According to r²SCAN, BaRuOsO6 (P-6c2) has a net magnetic moment of 0.00 μB per atom. According to r²SCAN, ScRh3B (P6_3/mmc) has a formation energy of -0.77 eV per atom. According to r²SCAN, YbAuSb (P6_3mc) has a net magnetic moment of 0.00 μB per atom. According to r²SCAN, AgTe3 (P21/c) has a volume of 32.0 Å³ per atom. In the lab, AgTe3 (R3m) shows a volume of 28.44 Å³/atom (diffraction). At the r2SCAN+rVV10 level, Cs2InCl5 (P4/mmm) shows a density of 3.36 g/cm³, an energy above competing phases of 25 meV/atom and a cohesive energy of 3.32 eV/atom. At the r2SCAN+rVV10 level, Rb6O(O2)2 (R-3) shows a volume of 22.1 Å³ per atom. According to r²SCAN, α-RuP4 (P21/c) has a density of 4.56 g/cm³, an energy above competing phases of 359 meV/atom, a cohesive energy of 4.14 eV/atom and a states at Fermi level of 0.36 per eV per atom. In experiments on RuP4 (P21/c), the density is 4.86 g/cm³ (r (CdP4 type), 298 K, X-ray density). According to r²SCAN, NpNiB4 (P4/mmm) has a net magnetic moment of 0.00 μB per atom. At the r²SCAN level, Cs5Au7As4 (P-3m1) shows a density of 6.91 g/cm³, an energy above competing phases of -14 meV/atom and a cohesive energy of 2.96 eV/atom. At the r2SCAN+U level, Cu2NiF6 (P2_1/c) shows a density of 4.91 g/cm³ and an energy above competing phases of 21 meV/atom. At the HSEsol level, ordered Ba0.5Sr0.5I2 (P2/m) shows a calculated band gap of 4.52 eV. At the GGA-PBE level, Th3P4-type U3As4 shows a net magnetic moment of 0.86 μB per atom. Experimentally, U3As4 (I-43d) has a saturation moment per atom of 0.733 μB (Th3P4 type).